Simulation summary

Task: estimate the r²SCAN result for corundum-type V2O3 (R-3c) (-1.2% biaxial strain in the (10-10) plane).
Answer: c lattice constant 13.85 Å, D_calc 5.005 g/cc, nearest-neighbor distance averaged over all atoms 1.951 Å, min. V–1NN distance 1.948 Å, first-shell V bond distance (max.) 2.072 Å and relative change in the (10-10) interplanar spacing 1.864 %
Experiment gives unstrained V2O3 (corundum, R-3c) a density of 4.87 g/cm³ (given as specific gravity). Experiment gives unstrained V2O3 (karelianite, R-3c) a = 4.954, c = 14.008 Å.

Q: What does r²SCAN give for K2NiF4-type Ca2SiO4 (ε_biax = -1% in the (100) plane)?
A: The c lattice constant is 11.52 Å, the D_calc is 3.913 g/cc, the nearest-neighbor distance averaged over all atoms is 1.926 Å, the min. Si–1NN distance is 1.765 Å, the first-shell Si bond distance (max.) is 1.797 Å and the relative change in the (100) interplanar spacing is 0.758 %.
Measurements on Ca2SiO4 (K2NiF4 type, I4/mmm) find a = 3.564, c = 11.66 Å (synthesized at 22-26 GPa, powder X-ray diffraction). Measurements on unstrained Ca2SiO4 (larnite (β), P21/c) find a density of 3.28 g/cm³ (measured specific gravity).

Q: What does r²SCAN give for Cu2STe (P-4m2) (+2.4% biaxial strain in the (100) plane)?
A: The c lattice constant is 5.823 Å, the D_calc is 5.672 g/cc, the nearest-neighbor distance averaged over all atoms is 2.322 Å, the min. S–1NN distance is 2.241 Å, the first-shell S bond distance (max.) is 2.241 Å and the relative change in the (100) interplanar spacing is -3.058 %.

Task: estimate the HSE result for Bi2O2Se (I4/mmm) (+2% biaxial strain in the (100) plane).
Answer: c lattice constant 12.49 Å, D_calc 9.307 g/cc, nearest-neighbor distance averaged over all atoms 2.505 Å, min. O–1NN distance 2.301 Å, first-shell O bond distance (max.) 2.334 Å and relative change in the (100) interplanar spacing -1.357 %
When unstrained Bi2O2Se (tetragonal layered, I4/mmm) is measured, a = 3.88, c = 12.16 Å.

Q: What does r²SCAN give for BaCuZn3 (I4mm, #107) (remark: doubtful: two programs disagree under PBEsol)?
A: The c lattice constant is 10.95 Å.

Q: What does HSE06+D3 give for HfP2O6F2 (P-3m1, #164) (remark: doubtful: two programs disagree under rVV10)?
A: The c lattice constant is 6.043 Å.

Task: estimate the GGA-PBEsol result for CuGeBi (P3m1, #156) (remark: doubtful).
Answer: c lattice constant 4.419 Å

Q: What does r²SCAN give for ordered CaCuAs0.5Sb0.5 (P-6m2, #187) (ε_biax = +2.4% in the (10-10) plane)?
A: The c lattice constant is 8.288 Å, the D_calc is 4.983 g/cc, the nearest-neighbor distance averaged over all atoms is 2.702 Å, the min. Sb–1NN distance is 2.491 Å, the first-shell Sb bond distance (max.) is 2.507 Å and the relative change in the (10-10) interplanar spacing is -1.174 %.

Task: estimate the r²SCAN result for β-Sn (under uniaxial strain of +1.5% in the [100] direction).
Answer: c lattice constant 3.195 Å, D_calc 7.115 g/cc, nearest-neighbor distance averaged over all atoms 3.054 Å, min. Sn–1NN distance 3.054 Å, first-shell Sn bond distance (max.) 3.195 Å and mean transverse normal strain -0.503 %
As measured, unstrained Sn (I41/amd) has a = 5.832, c = 3.181 Å. As measured, unstrained Sn (β (white), I41/amd) has a density of 7290 kg/m³ (293 K).

Task: estimate the GGA-PBEsol result for Sc2RuPt (P4/mmm) (+2% biaxial strain in the (100) plane).
Answer: c lattice constant 6.424 Å, D_calc 9.479 g/cc, nearest-neighbor distance averaged over all atoms 2.784 Å, min. Sc–1NN distance 2.766 Å, first-shell Sc bond distance (max.) 3.336 Å and relative change in the (100) interplanar spacing -1.312 %

Q: What does r²SCAN give for Ga3Al2N4P (R3m, #160) (ε_biax = -1% in the (10-10) plane)?
A: The c lattice constant is 40.34 Å, the D_calc is 4.715 g/cc, the nearest-neighbor distance averaged over all atoms is 1.945 Å, the min. N–1NN distance is 1.880 Å, the first-shell N bond distance (max.) is 1.986 Å and the relative change in the (10-10) interplanar spacing is 0.709 %.

Task: estimate the r²SCAN result for Co2HfSi2 (I4/mmm) (-3% biaxial strain in the (100) plane).
Answer: c lattice constant 9.268 Å, D_calc 9.296 g/cc, nearest-neighbor distance averaged over all atoms 2.307 Å, min. Si–1NN distance 2.173 Å, first-shell Si bond distance (max.) 2.263 Å and relative change in the (100) interplanar spacing 2.431 %

Task: estimate the HSE result for CuZn2GaTe4 (I-42m, #121) (ε_biax = -1.6% in the (100) plane).
Answer: c lattice constant 11.96 Å, D_calc 5.761 g/cc, nearest-neighbor distance averaged over all atoms 2.610 Å, min. Ga–1NN distance 2.630 Å, first-shell Ga bond distance (max.) 2.630 Å and relative change in the (100) interplanar spacing 1.689 %

Task: estimate the r²SCAN result for BaAlGaB2O7 (R3, #146) (under uniaxial strain of -1.2% in the [11-20] direction).
Answer: c lattice constant 25.10 Å, D_calc 3.363 g/cc, nearest-neighbor distance averaged over all atoms 1.562 Å, min. Ga–1NN distance 1.746 Å, first-shell Ga bond distance (max.) 1.865 Å and mean transverse normal strain 0.235 %

Task: estimate the r²SCAN result for Ca2Co3Au (R-3m, #166) (ε_biax = -2% in the (10-10) plane).
Answer: c lattice constant 13.65 Å, D_calc 7.527 g/cc, nearest-neighbor distance averaged over all atoms 2.684 Å, min. Co–1NN distance 2.476 Å, first-shell Co bond distance (max.) 3.272 Å and relative change in the (10-10) interplanar spacing 1.532 %

Q: What does r²SCAN give for WPt2Cu (P4/mmm, #123) (ε_biax = -0.75% in the (100) plane)?
A: The c lattice constant is 7.384 Å, the D_calc is 18.58 g/cc, the nearest-neighbor distance averaged over all atoms is 2.677 Å, the min. Cu–1NN distance is 2.659 Å, the first-shell Cu bond distance (max.) is 2.797 Å and the relative change in the (100) interplanar spacing is 0.611 %.

Q: What does r²SCAN give for ordered AlAs0.25Sb0.75 (P-4m2, #115) (under uniaxial strain of -1% in the [100] direction)?
A: The c lattice constant is 12.15 Å, the D_calc is 4.117 g/cc, the nearest-neighbor distance averaged over all atoms is 2.601 Å, the min. Sb–1NN distance is 2.648 Å, the first-shell Sb bond distance (max.) is 2.657 Å and the mean transverse normal strain is 0.244 %.

Q: What does r²SCAN give for Mn2B (I4/mcm, #140) (ε_biax = +1% in the (100) plane)?
A: The c lattice constant is 4.111 Å, the D_calc is 7.717 g/cc, the nearest-neighbor distance averaged over all atoms is 2.116 Å, the min. B–1NN distance is 2.056 Å, the first-shell B bond distance (max.) is 2.159 Å and the relative change in the (100) interplanar spacing is -0.781 %.
Experiment gives unstrained Mn2B (CuAl2 type, I4/mcm) a = 5.148, c = 4.208 Å (X-ray diffraction). Experiment gives unstrained Mn2B (tetragonal, I4/mcm) a density of 7.18 g/cm³ (theoretical density).

Task: estimate the r²SCAN result for ordered Cs0.25Rb0.75HSe (P1, #1) (under uniaxial strain of -1% in the [100] direction) (remark: doubtful: two programs disagree under PBEsol).
Answer: c lattice constant 7.794 Å and min. Rb–1NN distance 3.088 Å

Task: estimate the r²SCAN result for KAlSiO4 (I-4, #82) (ε_biax = +2.4% in the (110) plane).
Answer: c lattice constant 7.776 Å, D_calc 2.369 g/cc, nearest-neighbor distance averaged over all atoms 1.811 Å, min. O–1NN distance 1.622 Å, first-shell O bond distance (max.) 1.750 Å and relative change in the (110) interplanar spacing -1.711 %
Experimentally, unstrained KAlSiO4 (kalsilite, P63) has a density of 2.6 g/cm³.

Task: estimate the r²SCAN+D3(BJ) result for HgGaSSe (R3m, #160) (remark: doubtful: two programs disagree under rVV10).
Answer: c lattice constant 47.38 Å

Q: What does r²SCAN give for Cd4SSe2Te (R3m) (+2% biaxial strain in the (10-10) plane)?
A: The c lattice constant is 43.70 Å, the D_calc is 5.311 g/cc, the nearest-neighbor distance averaged over all atoms is 2.652 Å, the min. Cd–1NN distance is 2.558 Å, the first-shell Cd bond distance (max.) is 2.857 Å and the relative change in the (10-10) interplanar spacing is -2.092 %.

Q: What does r²SCAN give for infinite-layer CaCuO2 (ε_biax = +2% in the (100) plane)?
A: The c lattice constant is 3.227 Å, the D_calc is 4.709 g/cc, the nearest-neighbor distance averaged over all atoms is 2.059 Å, the min. Cu–1NN distance is 1.895 Å, the first-shell Cu bond distance (max.) is 1.955 Å and the relative change in the (100) interplanar spacing is -1.124 %.
Experiment gives unstrained CaCuO2 (tetragonal, P4/mmm) a = 3.85, c = 3.16 Å.

Q: What does r²SCAN give for Li2S (Pnma) (-1.5% biaxial strain in the (100) plane) (remark: doubtful: two programs disagree under PBEsol)?
A: The c lattice constant is 7.115 Å.

Q: What does r²SCAN give for La3CuSnSe7 (P63) (-1.5% uniaxial strain along [11-20])?
A: The c lattice constant is 6.454 Å, the D_calc is 5.990 g/cc, the nearest-neighbor distance averaged over all atoms is 2.580 Å, the min. Sn–1NN distance is 2.501 Å, the first-shell Sn bond distance (max.) is 2.543 Å and the mean transverse normal strain is 0.566 %.
In experiments on unstrained La3CuSnSe7 (hexagonal, P63), a = 10.721, c = 6.277 Å and the density is 6.1208 g/cm³ (calculated from X-ray cell).

Q: What does r²SCAN give for CuBS2 (I-42d) (+1.5% biaxial strain in the (100) plane)?
A: The c lattice constant is 9.179 Å, the D_calc is 4.027 g/cc, the nearest-neighbor distance averaged over all atoms is 2.036 Å, the min. Cu–1NN distance is 2.269 Å, the first-shell Cu bond distance (max.) is 2.272 Å and the relative change in the (100) interplanar spacing is -1.429 %.
When unstrained CuBS2 (I-42d) is measured, a = 5.044, c = 8.947 Å (powder X-ray diffraction).

Q: What does r²SCAN give for LaCoNiP2 (I-4m2, #119) (ε_biax = +1% in the (001) plane) (remark: doubtful: two programs disagree under PBEsol)?
A: The c lattice constant is 10.98 Å and the relative change in the (001) interplanar spacing is -1.345 %.

Q: What does HSE give for AgCuZnSiSe4 (I-4) (+1% biaxial strain in the (100) plane)?
A: The c lattice constant is 11.81 Å, the D_calc is 5.215 g/cc, the nearest-neighbor distance averaged over all atoms is 2.388 Å, the min. Si–1NN distance is 2.302 Å, the first-shell Si bond distance (max.) is 2.303 Å and the relative change in the (100) interplanar spacing is -1.250 %.

Task: estimate the r²SCAN result for Au2AsPO8 (C2).
Answer: c lattice constant 7.822 Å, D_calc 5.898 g/cc and lattice angle β of the conventional cell 96.87 °

Q: What does r²SCAN give for rhombohedral KNbO3 (R3m, #160) (ε_biax = +0.8% in the (11-20) plane)?
A: The c lattice constant is 7.041 Å, the D_calc is 4.544 g/cc, the nearest-neighbor distance averaged over all atoms is 2.063 Å, the min. K–1NN distance is 2.764 Å, the first-shell K bond distance (max.) is 2.960 Å and the relative change in the (11-20) interplanar spacing is -0.483 %.
Experiment gives unstrained KNbO3 (perovskite type) a density of 4.62 g/cm³ (X-ray cell volume).

Task: estimate the r²SCAN result for RbIn2TlSe4 (P-6m2) (+2% biaxial strain in the (10-10) plane).
Answer: c lattice constant 15.94 Å, D_calc 6.044 g/cc, nearest-neighbor distance averaged over all atoms 2.921 Å, min. Se–1NN distance 2.758 Å, first-shell Se bond distance (max.) 2.826 Å and relative change in the (10-10) interplanar spacing -1.538 %

Task: estimate the r²SCAN result for tetragonal SiS2 (I-42d, #122) (under uniaxial strain of +0.5% in the [100] direction).
Answer: c lattice constant 8.663 Å, D_calc 2.284 g/cc, nearest-neighbor distance averaged over all atoms 2.136 Å, min. Si–1NN distance 2.136 Å, first-shell Si bond distance (max.) 2.136 Å and mean transverse normal strain -0.084 %
In the lab, unstrained SiS2 (I-42d) shows a = 5.42, c = 8.718 Å (diffraction). In the lab, unstrained SiS2 (orthorhombic, Ibam) shows a density of 2.02 g/cm³.